First-principles data

EAM (force field) gives Ta2Ni [Fm-3m, #225] (-1.6% strain applied along the [001] axis) an atomic volume of 17 Å3/atom. When unstrained Ta2Ni (I4/mcm) is measured, the volume is 15.55 Å³/atom (diffraction).

r2SCAN gives PbSnSSe [P4/mmm] an atomic volume of 27 Å3/atom.

PET-OMAD-S (machine-learned potential) predicts that β-lithium arsenate has an atomic volume of 11 Å3/atom.

SCAN predicts that ordered Hf0.5Zr0.5O2 [R-3m, #166] has an atomic volume of 11 Å3/atom.

PBEsol gives Al2PdCd [Fm-3m, #225] an atomic volume of 16 Å3/atom.

PBE gives tin nitride (Sn3N4) [I-43d, #220] an atomic volume of 15 Å3/atom.

PBEsol gives silicon carbide (SiC) [Pmma, #51] an atomic volume of 11 Å3/atom. Experiment gives SiC (R3m) a volume of 10.36 Å³/atom (diffraction).

MACE-MPA-0 (machine-learned potential) predicts that ilmenite-type manganese metagermanate [R-3, #148] has an atomic volume of 11 Å3/atom. As measured, MnGeO3 (Pbca) has a volume of 12.20 Å³/atom (diffraction).

MACE-MPA-0 (machine-learned potential) predicts that GaV6Si [Pm-3, #200] has an atomic volume of 13 Å3/atom.

PBE predicts that Zn2SSe [P3m1] (+2% biaxial strain in the (0001) plane) has an atomic volume of 22 Å3/atom.

PET-OMAD-S+D3(BJ) (machine-learned potential) gives SrPbHfTiO6 [Pmmm] (-1.5% biaxial strain in the (001) plane) an atomic volume of 12 Å3/atom.

revTPSS predicts that Co3RuSi8 [C2/m, #12] (at p = 6 GPa) has an atomic volume of 13 Å3/atom.

RPBE gives ZnHgFeCr [P4mm, #99] (remark: not the ground state; doubtful: it relaxed to a cell whose proportions differ from the given one's by over 8%) an atomic volume of 16 Å3/atom.

PBEsol predicts that Pd3Co5SiGe3 [P3m1, #156] has an atomic volume of 12 Å3/atom.

PET-OMat-S (machine-learned potential) gives BaCaNI [Pmm2] (at 1 GPa) an atomic volume of 33 Å3/atom.

PBEsol gives VNb2Hf2N5 [I4/mmm, #139] an atomic volume of 11 Å3/atom.

r2SCAN gives SnIn2CuAu4 [Pmm2, #25] (at p = 16 GPa) an atomic volume of 17 Å3/atom.

SevenNet-0 (machine-learned potential) predicts that alpha-Bi2Rh (ε_biax = -3% in the (001) plane) has an atomic volume of 25 Å3/atom. Experiment gives unstrained Bi2Rh (P21/c) a volume of 24.14 Å³/atom (diffraction).

MACE-MPA-0+D3(BJ) (machine-learned potential) predicts that VBrCl [Cm, #8] (-0.5% strain applied along the [100] axis) (remark: doubtful) has an atomic volume of 23 Å3/atom.

PBEsol gives Mn2FeTe3 [R-3c] (-3% biaxial strain in the (0001) plane) an atomic volume of 18 Å3/atom.

PBE gives ordered HgSe0.5Te0.5 [R3m, #160] an atomic volume of 34 Å3/atom.

r2SCAN predicts that ordered Cd0.75Zn0.25S [Cm, #8] (+2.4% strain applied along the [100] axis) has an atomic volume of 24 Å3/atom.

PBEsol gives CaAl2Si2 [P-3m1] an atomic volume of 21 Å3/atom. Experimentally, it has a volume of 21.11 Å³/atom (diffraction).

PET-OMat-S (machine-learned potential) predicts that ordered Sc0.5Al0.5N [P3m1, #156] (at p = 9 GPa) has an atomic volume of 12 Å3/atom.